DFT results

PBEsol0 predicts that Pb3Si3N8 (P-6) (+1.6% biaxial strain in the (0001) plane) has a theoretical direct gap E_g,dir of 1.759 eV.
Experimentally, LiBaH3 (Pm-3m) has a = 4.024 Å (X-ray powder diffraction) and a density of 3.756 g/cm³ (perovskite, X-ray powder diffraction). PBEsol gives lithium barium hydride (Pm-3m, No. 221) an a-axis length of 3.949 Å, a mass per unit volume of 3.972 g/cm3 and a mean NN distance of 2.138 Å.